Computed values

r2SCAN meta-GGA run on hexagonal ZrMoN2 in P-6m2 finished: formation energy = -0.99 eV/atom
HSEsol run on monoclinic Ag8BiRh7S16 in Cm finished: mean atomic volume = 19.5 Å^3/atom
r2SCAN+rVV10 run on tetragonal chalcocite (Cu2S) finished: mass per unit volume = 6.14 g/cc, signed distance to the hull of all other phases (positive above) = 26 meV per atom, atomisation energy per atom = 3.98 eV/atom [measured: density 5.93 g/cm³ (tetragonal, quenched high-pressure form, specific gravity); Cu2S (phase not stated): cohesive energy 3.55 eV per atom (heats of formation)]
the study of doping limits (r2SCAN, against HSE06's band edges) run on Cu2ZnSiTe2Se2 in C2 finished: depth of the n-type pinning level below the bottom of the conduction band = 0.95 eV, p-type doping limit above the VBM = -0.09 eV
r2SCAN+rVV10 run on rhombohedral NH4(HF)3F in R3c finished: STH level depth = 6.20 eV, self-trapped hole (STH) binding energy = 2.721 eV
r2SCAN meta-GGA run on (110)-oriented orthorhombic Nb3SnH surface in Ama2 finished: vacuum work function = 3.97 eV
r2SCAN meta-GGA run on KIr2O6 in P-31m finished: mass per unit volume = 6.25 g/cc, signed distance to the hull of all other phases (positive above) = 27 meV per atom, atomisation energy per atom = 4.56 eV/atom, density of states at the Fermi level = 0.13 per eV per atom
r2SCAN+rVV10 run on orthorhombic VOBr in Pmmn finished: energy barrier for interlayer sliding = 4.13 meV Å⁻², interlayer sliding barrier (at the harder gap if there are two) = 4.13 meV Å⁻²
r2SCAN meta-GGA run on orthorhombic TaCu3 in Pmmn finished: bulk elastic modulus = 193 GPa
r2SCAN meta-GGA run on cubic LiRhAl2 in Fm-3m finished: mean atomic volume = 13.4 Å^3/atom [measured: volume 13.35 Å³/atom (diffraction)]
r2SCAN meta-GGA run on hexagonal V2InN in P63/mmc, neutral In monovacancy (v_In), In-rich finished: E_form = 1.69 eV
r2SCAN+rVV10 run on HoH2I in R-3m finished: mean atomic volume = 17.4 Å^3/atom
r2SCAN+rVV10 run on AgSbSe2 in Pnma finished: total magnetic moment per atom = 0.00 μB/atom
HSE06 hybrid DFT run on Ag3Ge5P6 in I-43m finished: theoretical electronic band gap = 0.93 eV [measured: band gap 0.76 eV (single crystal, p-type)]
DFT (PBEsol) run on orthorhombic YMgCo2Ni2 in Imm2 finished: maximum local magnetic moment = 1.12 μB, magnetisation μ_0M = 0.35 T, unsigned degree of spin polarisation at E_F = 57 %, energy by which FM order is favored over the best competing order = 10 meV per magnetic atom
r2SCAN meta-GGA run on tetragonal AgAl3As2Te2 in P-4m2 finished: mean atomic volume = 26.6 Å^3/atom